revPBE0 run on CaSbNO2 [Ima2] finished: atomic volume = 13 Å³ per atom
DFT-HSE06 run on Ag2CdSiTe4 [I-42m] finished: atomic volume = 32 Å³ per atom
DFT-HSE06 run on Ta9Sn2Pb [C2/m] finished: atomic volume = 19 Å³ per atom
PET-OMat-S (machine-learned potential) run on zinc-blende MgSe finished: atomic volume = 27 Å³ per atom
PET-OMAD-S (machine-learned potential) run on KAlSe2 [I4/mcm] finished: atomic volume = 25 Å³ per atom
DFT (LDA) run on CrB-type YSi [Cmcm], uniaxial [010] strain of -4.5% finished: atomic volume = 20 Å³ per atom
PET-OMAD-S (machine-learned potential) run on Mg2Pb2PAs3 [C2] finished: atomic volume = 28 Å³ per atom
r²SCAN+D3(BJ) run on Hf3S3Se2Te [P3m1] finished: atomic volume = 25 Å³ per atom
r²SCAN+rVV10 run on NiIn2 [Fm-3m] finished: atomic volume = 19 Å³ per atom
DFT (LDA) run on MgCd3SeTe3 [Pmm2] finished: atomic volume = 31 Å³ per atom
PBEsol+D3 run on Cd4HgSTe4 [R3m] finished: atomic volume = 32 Å³ per atom
DFT-HSE06 run on TiTaMnNi [F-43m] (remark: doubtful: a missing or small moment may come from starting with too little spin, or none) finished: atomic volume = 14 Å³ per atom
DFT-r2SCAN run on HfPdCuIn [F-43m], (110) biaxial strain, ε = +1.5% finished: atomic volume = 17 Å³ per atom
PET-MAD-S 1.6 (machine-learned potential) run on rock-salt CsF [Fm-3m], +2.25% biaxial strain in the (001) plane finished: atomic volume = 28 Å³ per atom; vs measured: unstrained CsF (Fm-3m): volume 27.11 Å³/atom (diffraction)
DFT-PBEsol run on ZrMo5Ge2 [P-4m2] finished: atomic volume = 15 Å³ per atom
SG4 run on Al [R-3m] finished: atomic volume = 16 Å³ per atom; vs measured: Al (Fm-3m): volume 16.41 Å³/atom (diffraction)
PET-OMAD-S (machine-learned potential) run on Mg2ScPd3 [P4/mmm], uniaxial [110] strain of -1.5% finished: atomic volume = 16 Å³ per atom
DFT-PBEsol run on KNaZr2O6 [Cm] finished: atomic volume = 14 Å³ per atom
r²SCAN+D3(BJ)-ATM run on BaZn2O3 [Immm] finished: atomic volume = 13 Å³ per atom
OFR2 run on CsK2TlCl4 [P2/m] finished: atomic volume = 33 Å³ per atom
DFT-r2SCAN run on IrSnTe4 [C2/m] finished: atomic volume = 29 Å³ per atom
DFT-r2SCAN run on Na2LiRhH6 [P-3m1], +0.8% biaxial strain in the (0001) plane finished: atomic volume = 12 Å³ per atom
PET-MAD-S 1.6+D3(BJ) (machine-learned potential) run on CO2 [P42/mnm], at 6 GPa finished: atomic volume = 11 Å³ per atom; vs measured: CO2 (Pa-3) at ambient pressure: volume 14.82 Å³/atom (150 K, diffraction)
MACE-MPA-0 (machine-learned potential) run on ScNbO4 [C2/m] finished: atomic volume = 14 Å³ per atom
DFT-PBEsol run on MgSnN2 [I-42d] finished: atomic volume = 14 Å³ per atom
DFT (LDA) run on Pb2SSe [I41/amd], at 2 GPa finished: atomic volume = 26 Å³ per atom
DFT-r2SCAN run on Al3P2As [C222], at 3 GPa finished: atomic volume = 21 Å³ per atom
DFT-r2SCAN run on Sr5SeS3Te [Cm] finished: atomic volume = 30 Å³ per atom
OFR2 run on Cu2HgGeSSe3 [Cm], at 2 GPa finished: atomic volume = 21 Å³ per atom
r²SCAN+D4 run on MgZn2Te3 [Cmc21] finished: atomic volume = 30 Å³ per atom
r²SCAN+SOC run on TiV2C [Cmcm] finished: atomic volume = 11 Å³ per atom
SG4 run on Sr3Ca3CoCu2Al3 [Cm], at 2 GPa finished: atomic volume = 28 Å³ per atom